DFT results

Task: estimate the PBEsol result for double perovskite Ca3WO6.
Answer: volume 12.8 Å³ per atom
Measurements on Ca3WO6 (P21/c) find a volume of 12.91 Å³/atom (diffraction).

Task: estimate the r2SCAN+D3(BJ) result for CFN (space group Imm2, no. 44) (at p = 1 GPa) (remark: doubtful).
Answer: volume 14.4 Å³ per atom